According to HSE, monoclinic K3NpO8Si2 (C2/m, no. 12) has a calculated minimum direct energy gap of 3.21 eV.

According to r2SCAN+rVV10, C10H10MnN8O6 (P-1) has a calculated minimum direct energy gap of 2.61 eV.

According to r²SCAN, orthorhombic Ce2HfSe5 (Pnma, no. 62) has a calculated minimum direct energy gap of 0.55 eV and a calculated band gap with SOC of 0.53 eV.

At the HSE level, triclinic F2O4V3 (P-1, no. 2) shows a calculated minimum direct energy gap of 1.31 eV.

According to r2SCAN+rVV10, monoclinic AgSe3SrY (C2/m, no. 12) has a calculated minimum direct energy gap of 1.07 eV.

At the HSE level, rhombohedral BiCa2O6Sb (R-3, no. 148) shows a calculated minimum direct energy gap of 4.23 eV, a calculated band gap with SOC of 3.40 eV and a calculated SOC-corrected minimum direct gap of 3.87 eV.

At the HSE level, monoclinic O4PZr (Cm, no. 8) shows a calculated minimum direct energy gap of 4.80 eV and a calculated band gap with SOC of 4.74 eV.

According to HSE, tetragonal Ca3Sn2 (P43212, no. 96) has a calculated minimum direct energy gap of 0.78 eV, a calculated band gap with SOC of 0.46 eV and a calculated SOC-corrected minimum direct gap of 0.76 eV.

According to HSE, orthorhombic O8Ra2V3Y (Cmmm, no. 65) has a calculated minimum direct energy gap of 1.18 eV and a calculated band gap with SOC of 1.18 eV.

Experiment gives Ga2GeN4Zn (alloy, P63mc) a band gap of 3.02 eV. According to HSE, tetragonal Ga2GeN4Zn (I-42m, no. 121) has a calculated minimum direct energy gap of 2.99 eV and a calculated band gap with SOC of 2.99 eV.

According to HSE, orthorhombic Br3Ca2Cl4Rb3 (Immm, no. 71) has a calculated minimum direct energy gap of 5.91 eV and a calculated band gap with SOC of 5.64 eV.

According to HSE, orthorhombic EuGaRbTe3 (Cmcm, no. 63) has a calculated minimum direct energy gap of 0.51 eV.

At the HSE level, Ce4CuOS6 (P63mc) shows a calculated minimum direct energy gap of 0.28 eV.

At the HSE level, monoclinic Ba4I4Si (C2/m, no. 12) shows a calculated minimum direct energy gap of 0.81 eV, a calculated band gap with SOC of 0.78 eV and a calculated SOC-corrected minimum direct gap of 0.81 eV.

According to r2SCAN+rVV10, triclinic CdF8O2V2 (P-1, no. 2) has a calculated minimum direct energy gap of 3.64 eV.

According to HSE, monoclinic As2CsS7Y (C2, no. 5) has a calculated minimum direct energy gap of 2.64 eV and a calculated band gap with SOC of 2.64 eV.